{"compound": "CdSn2O3", "space_group": "Pmn2_1, orthorhombic", "method": "HSE06+D3(BJ)", "calculated smallest direct gap [eV]": 1.568}
{"compound": "cesium sodium scandium chloride double perovskite", "space_group": "Fm-3m, cubic", "system": "fixed Cs2NaTbCl6 cell", "method": "hybrid DFT (HSE06)", "calculated smallest direct gap [eV]": 5.544}
{"compound": "antifluorite Mg2Ge", "space_group": "Fm-3m", "method": "DFT (LDA)", "remark": "doubtful: the gap is so narrow that the bands may be crossed or inverted", "calculated smallest direct gap [eV]": 0.920, "expt.": "smallest direct gap = 1.64 eV"}
{"compound": "ZnCd5S3Se3", "space_group": "P3m1, trigonal", "method": "TPSS", "calculated smallest direct gap [eV]": 0.898}
{"compound": "PbZn3Te4", "space_group": "I-42m", "method": "hybrid DFT (HSE06)", "calculated smallest direct gap [eV]": 2.032}
{"compound": "Al8GaInAs4P6", "space_group": "Pm, monoclinic", "system": "+0.75% (001) biaxial strain", "method": "hybrid DFT (HSE06)", "calculated smallest direct gap [eV]": 2.128, "energy relative to the unstrained cell [meV/atom]": 1.274, "mean in-plane stress, positive in tension [GPa]": 1.439}
{"compound": "Sr3Bi2O4Te2", "space_group": "R-3m", "method": "HSE06+D3(BJ)", "calculated smallest direct gap [eV]": 2.128, "hole mass (harmonic mean over directions) [m_e]": 0.246, "shear modulus (Hill average) [GPa]": 30.46, "Young's modulus (Hill average) [GPa]": 78.87, "elastic constant C11 [GPa]": 120.3, "elastic constant C12 [GPa]": 61.70}
{"compound": "Mn2HfPb3O9", "space_group": "P-3m1, trigonal", "method": "hybrid DFT (HSE06)", "calculated smallest direct gap [eV]": 2.352, "largest spin moment on one atom [μB]": 2.874}
{"compound": "lead metastannate", "space_group": "I4/mcm, tetragonal", "system": "+0.75% (001) biaxial strain", "method": "vdW-DF-cx", "calculated smallest direct gap [eV]": 1.769, "expt.": "unstrained PbSnO3 (Fd-3m): band gap = 2.8 eV (powder, UV-vis diffuse reflectance)"}
{"compound": "zinc aluminate spinel", "system": "+1% uniaxial strain parallel to [110]", "method": "hybrid DFT (HSE06)", "calculated smallest direct gap [eV]": 5.874, "hole mass (harmonic mean over directions) [m_e]": 1.124, "energy relative to the unstrained cell [meV/atom]": 0.772, "uniaxial stress, positive in tension [GPa]": 2.873}
{"compound": "Ag3TaSSe3", "space_group": "R3m", "system": "+2% biaxial strain in the (11-20) plane", "method": "DD-RSH-CAM", "calculated smallest direct gap [eV]": 3.712}
{"compound": "C6H4Br2O2S", "space_group": "Pc, monoclinic", "system": "+2% (001) biaxial strain", "method": "DD-r²SCANH", "calculated smallest direct gap [eV]": 5.796}
{"compound": "hafnium trisulfide", "space_group": "P2_1/m, monoclinic", "system": "+3% uniaxial strain parallel to [100]", "method": "HSE06+D3", "calculated smallest direct gap [eV]": 1.941, "hole mass (harmonic mean over directions) [m_e]": 0.682, "energy relative to the unstrained cell [meV/atom]": 5.398, "uniaxial stress, positive in tension [GPa]": 2.791, "expt.": "HfS3 (monoclinic ZrSe3-type, P21/m): smallest direct gap = 2.3 eV (nanostructure, UV-vis-NIR absorption)"}
{"compound": "Ge3Cl8", "space_group": "F-43c, cubic", "method": "evGW0@r²SCAN", "calculated smallest direct gap [eV]": 6.667}
{"compound": "TiCa4N4", "space_group": "P-1, triclinic", "system": "-2% uniaxial strain parallel to [001]", "method": "DFT (PBEsol)", "calculated smallest direct gap [eV]": 1.721}
{"compound": "lithium zinc germanate", "space_group": "I-42m, tetragonal", "method": "hybrid DFT (HSE06)", "calculated smallest direct gap [eV]": 4.913, "hole mass (harmonic mean over directions) [m_e]": 1.746}